{"formula": "SnLi4Se4", "sg": "#62", "xc": "r2SCAN+rVV10", "energy of formation [eV/atom]": -1.11}
{"formula": "CsCaC3N3", "sg": "#225", "xc": "r2SCAN+rVV10", "density [g/cm³]": 1.85, "energy above competing phases [meV/atom]": 332, "cohesive energy [eV/atom]": 5.45}
{"formula": "AgLaOS", "sg": "P4/nmm", "xc": "r²SCAN", "density [g/cm³]": 6.50, "energy above competing phases [meV/atom]": -16, "cohesive energy [eV/atom]": 5.37, "observed": "density 6.3 g/cm³ (directly measured, not from X-ray cell, measured density)"}
{"formula": "AlGa3As4 with a thickness of 1 µm and a doping concentration of 1 × 10¹⁵ cm⁻³", "xc": "VASP (mBJ)", "remark": "an upper limit", "log10 of the tunnelling current at breakdown [A/cm²]": -20}
{"formula": "LiZnVO4", "sg": "R-3", "xc": "r²SCAN", "net moment [μB/atom]": 0.00}
{"formula": "Au2ThLa", "sg": "#38", "xc": "r²SCAN", "energy of formation [eV/atom]": -0.77}
{"formula": "Ga9ZnLiTeO18", "sg": "#143", "xc": "HSE", "calculated band gap [eV]": 3.71}
{"formula": "STF-type SiO2 at 320 K and 2 bar", "xc": "PBE-D3(BJ)", "energy above the quartz form [kJ/mol per T]": 10.8}
{"formula": "L12 ZrIr3", "sg": "Pm-3m", "case": "(111) surface", "xc": "GGA-PBE", "surface energy [J/m2]": 2.38}
{"formula": "Ba2PdAu", "sg": "Amm2", "xc": "r²SCAN", "volume [Å³/atom]": 32.2}
{"formula": "BiCuK6O2", "sg": "#12", "xc": "HSE", "calculated band gap [eV]": 1.19}
{"formula": "NbZrSc2N4", "sg": "#123", "xc": "r²SCAN", "energy of formation [eV/atom]": -1.90}
{"formula": "Cu(0.23% Zr) alloy with 30 nm grains separated by Σ5(100) twist boundaries", "xc": "PBE activation and segregation energies in a Korhonen-type stress, solute and void model", "log10 of the lifetime in hours": 2.93}
{"formula": "ZnBa2TeO6", "sg": "#225", "xc": "r²SCAN", "density [g/cm³]": 6.92, "energy above competing phases [meV/atom]": -42, "cohesive energy [eV/atom]": 4.69}
{"formula": "Tl2BaCr2O8", "sg": "R-3m", "xc": "r²SCAN", "volume [Å³/atom]": 16.4}
{"formula": "B2 SrTe", "xc": "HSE", "calculated band gap [eV]": 1.06, "observed": "SrTe (Fm-3m): smallest direct gap 3.6 eV (optical spectroscopy)"}